First-principles data

Al$_{2}$AsSb [Cm] / SevenNet-l3i5 (machine-learned potential) / incompressibility: 56 GPa
ZrHf$_{5}$N$_{6}$O$_{3}$ [Cm] / MACE-MPA-0+D3(BJ) (machine-learned potential) / mean atomic volume: 12 Å³/atom
(110) zinc-blende cadmium telluride surface [F$\bar{4}$3m], 13.9-Å-thick slab / revPBE / electron affinity (EA): 3.8 eV [experiment: CdTe (F-43m): electron affinity = 4.28 eV (p-type)]
(100) In$_{2}$CuAgS$_{4}$ surface [I$\bar{4}$], 8.4-Å-thick slab / PBE+D3(BJ) (remark: doubtful: it includes the strain energy of another functional's geometry) / E$_{surf}$: 1.0 J/m2
Ga$_{3}$InSe$_{4}$ [P2$_{1}$/m] / PBE+D3(BJ) / a: 6.655 angstrom / b: 3.830 angstrom / cell parameter along the c axis: 16.15 angstrom
(010) Sn$_{2}$Ni$_{3}$Ag$_{2}$ surface [Cm], 4.0-Å-thick slab / LDA / E$_{vac}$ − E$_{F}$: 4.7 eV
(100) NiPdSi$_{2}$ surface [Pmn2$_{1}$], 5.1-Å-thick slab / PBE (remark: doubtful: it includes the strain energy of another functional's geometry) / E$_{surf}$: 1.6 J/m2
(11$\bar{2}$0) TiTaCAl surface [R3m], 9.2-Å-thick slab / PBE / E$_{vac}$ − E$_{F}$: 3.6 eV
Cs$_{6}$TeSF$_{2}$ [Fm$\bar{3}$m] / r2SCAN+D4 / electron effective mass m*: 0.29 mₑ
A15 GaMo$_{3}$, neutral Vac$_{\mathrm{Ga}}$, 32-atom simulation cell / PBEsol / D(E) averaged from about 0.4 eV below to about 0.4 eV above E$_{F}$: 0.470 states/eV per atom
sodium nitrite (NaNO$_{2}$) [Imm2], (110)-oriented surface, 9.1-Å-thick slab / MACE-MPA-0 (machine-learned potential) / E$_{surf}$: 0.2 J/m2
(11$\bar{2}$0) L11 CuNi surface, 8.6-Å-thick slab / PBEsol / calculated E$_{gap}$: 0.0 eV
lithium selenogallate (LiGaSe$_{2}$) [I$\bar{4}$2d], (110)-oriented surface, 4.2-Å-thick slab / PBEsol / E$_{surf}$: 0.3 J/m2
germanium diiodide (GeI$_{2}$), neutral Vac$_{\mathrm{I}}$ in a sheet, 36-atom simulation cell / PBE / total spin magnetic moment of the cell: 1 Bohr magnetons / largest local magnetic moment (spin contribution): 0.052 Bohr magnetons
TaSbO$_{5}$ [C2/m] / HSE06@PBE / calculated maximum gap around the Fermi energy: 3.559 eV / calculated electronic gap between occupied and empty levels: 3.559 eV
GaInO$_{3}$, (100) thin film, ~13 Å thick, indexed on the ordered crystal's axes / HSE06@PBE / calculated E$_{gap}$: 3.4 eV
HgCd$_{2}$S$_{2}$Se [P3m1], neutral H$_{\mathrm{i}}$, 24-atom simulation cell / PBE / largest atomic shift in the host crystal: 0.677 angstrom
MgZn3Cl8 [P1] / optB88-vdW / calculated maximum gap around the Fermi energy: 4.217 eV / calculated electronic gap between occupied and empty levels: 4.217 eV
chalcopyrite copper gallium selenide [I$\bar{4}$2d] / HSE06+D3(BJ) / calculated E$_{g}$ (direct): 1.367 eV [experiment: band gap = 1.7 eV (experimental value quoted from Samanta)]
HgMgSeTe [Cm] / HSE06@PBE / calculated E$_{gap}$: 0.9 eV
HfZrO4 [P21/c], neutral O vacancy (next to 1 Hf and 2 Zr), 36-atom cell / PBEsol / average outward movement of the atoms coordinating the defect site: 0.000 angstrom / largest atomic shift in the host crystal: 0.104 angstrom
(110) PdYGe surface [F$\bar{4}$3m], 9.1-Å-thick slab / r2SCAN (remark: doubtful: it includes the strain energy of another functional's geometry) / E$_{surf}$: 1.1 J/m2
CuSn, (10$\bar{1}$0) thin film, t ≈ 7 Å, outermost Sn atoms replaced with Bi / AM05 (remark: doubtful) / D(E) averaged from about 0.2 eV below to about 0.2 eV above E$_{F}$: 0.282 states/eV per atom
lutetium nickel borocarbide (LuNi$_{2}$B$_{2}$C) [I4/mmm], (100)-oriented surface, 3.5-Å-thick slab / r2SCAN (remark: doubtful: it includes the strain energy of another functional's geometry) / E$_{surf}$: 2.4 J/m2
Ga$_{3}$As$_{2}$Sb [Imm2] / PBE / a: 4.182 angstrom / b: 12.55 angstrom / cell parameter along the c axis: 5.919 angstrom / crystallographic density D$_{x}$: 5.138 g cm⁻³ / mean nearest-neighbor separation: 2.527 angstrom / mean separation ⟨d⟩ between gallium and its 4 closest neighbors: 2.564 angstrom
ferroelectric LN / PBE / calculated E$_{gap}$: 3.4 eV [experiment: band gap = 4.0 eV (approximate value)]
Mg$_{3}$CaO$_{8}$ [R$\bar{3}$], Na$_{\mathrm{Mg}}$, 1/12 substitution / LDA / ΔE$_{sub}$: 3.8 eV
(100) MgBe$_{2}$Pb$_{2}$S$_{5}$ surface [C2/m], 6.4-Å-thick slab / PBEsol (remark: doubtful: it includes the strain energy of another functional's geometry) / E$_{surf}$: 0.2 J/m2
MoTaSe$_{4}$ [P$\bar{6}$m2], S$_{\mathrm{Se}}$ (next to 3 Mo), 1/16 substitution / PBE+D3(BJ) / ΔE$_{sub}$: -0.4 eV
indium monotelluride (InTe) [P$\bar{6}$m2] / HSE06@PBE / calculated E$_{g}$ (direct): 0.714 eV [experiment: InTe (tetragonal TlSe-type, I4/mcm): band gap = 0.4 eV (77 K, scanning tunnelling spectroscopy)]
disodium tungstate (Na$_{2}$WO$_{4}$) [Fd$\bar{3}$m] / r2SCAN / E$_{form}$: -2.3 eV per atom [experiment: formation enthalpy = -1544.7 kJ/mol (single crystal, 298.15 K, solution calorimetry)]
SnTi$_{3}$S$_{8}$ [P$\bar{3}$m1], isolated sheet, 2-layer / PBE+D3(BJ) / E$_{vac}$ − E$_{F}$: 6.1 eV